| compound | space group | case | theory | result | experimental value |
|---|---|---|---|---|---|
| Sr3CaO4 | Pm-3m | - | r2SCAN (on a learned potential's structures, which DFT didn't relax again where its forces were small, with any size correction from that potential's own relaxations) | migration barrier for interstitial Cu along the easiest path 0.7 eV | - |
| Al2GaGeIr4Rb | I4mm | - | r2SCAN+rVV10 | formation energy -0.5 eV per atom | - |
| BNZr2 | P6_3/mmc | - | DFT-r2SCAN | formation energy -1.4 eV per atom | - |
| Ag2Al2Be3Te8Zn | P-4 | - | r2SCAN+rVV10 | computed band gap 1.8 eV | - |
| alpha-lithium oxide | - | gap: HSE06, wavelength: 589, thickness: 500 | r2SCAN with independent particles and HSE06's gap, at 589 nm | refractive index at 589 nm, if that lies below the direct gap 1.63; birefringence at 589 nm, if that lies below the direct gap 0.000 | - |
| GaInSe3 | R3m | - | r2SCAN+rVV10 | exfoliation energy 20.6 meV/Å² | - |
| Cd16Mg8O32PdZn7 | C2/m | - | r2SCANh | formation energy -1.7 eV per atom | - |
| F6GeTi | P1 | - | DFT-r2SCAN | magnetic moment 0.0 μB per atom | - |
| MnO12W6 | R-3 | - | DFT-r2SCAN | formation energy -2.0 eV per atom | - |
| GaO6ScTiZn | P-1 | - | a fit to the RPA's screening (on r2SCAN's bands) | inverse range of the screening 1.42 Å⁻¹ | - |
| Ba6O13Zr4 | P4/mmm | - | DFT-r2SCAN | computed band gap 0.0 eV | - |
| Co25Fe2Mn11 | P-1 | (100) surface | DFT-r2SCAN | surface energy 2.6 J/m² | - |
| CuMoO4-III | P-1 | (010) surface | DFT-r2SCAN | surface energy 0.4 J/m² | - |
| wolframite-type gallium tantalate | - | - | DFT-HSE06 | computed least direct gap 5.38 eV; computed band gap with spin-orbit coupling 5.17 eV | band gap 4.61 eV (powder, diffuse reflectance) |
| InNi3SbSn4 | P-3m1 | (0001) surface, slab: large | DFT-r2SCAN | adsorption energy of OH by r2SCAN 0.46 eV; adsorption energy of COOH by r2SCAN -0.09 eV; adsorption energy of OH less that of COOH by r2SCAN 0.55 eV | - |
| GeNb2 | P-62m | - | DFT-r2SCAN | density 8.36 g/cm³; energy above competing phases 112 meV/atom; cohesive energy 5.98 eV/atom; states at Fermi level 0.98 per eV per atom | - |
| potassium metaantimonate (KSbO3) | R-3 | - | DFT-r2SCAN | electronic permittivity by r2SCAN 3.02 | - |
| MnO6Ti2 | Pnnm | - | r2SCAN+U | shear modulus 123 GPa; Young's modulus 313 GPa | - |
| As4HfO20Sc4Si | I4_1/a | neutral O vacancy (V_O), O-rich | DFT-r2SCAN | formation energy 2.5 eV | - |
| Co4IrPt4 | C2/m | - | DFT-r2SCAN | bulk modulus 234 GPa | - |
| cubic europium titanate | - | - | DFT-r2SCAN | bulk modulus 196 GPa | bulk modulus 180.9 GPa (cubic perovskite, powder, 300 K, high-pressure x-ray diffraction) |
| Fr2Si4O9 | P63/m | - | DD-r2SCANH with spin-orbit coupling | excess of the least direct gap over the band gap by DD-r2SCANH 0.37 eV | - |
| Cl8LiO4ScU2 | P-1 | - | DFT-HSE06 | computed band gap with spin-orbit coupling 3.03 eV | - |
| GeScV | P4/nmm | - | DFT-r2SCAN | volume 17 Å³ per atom | - |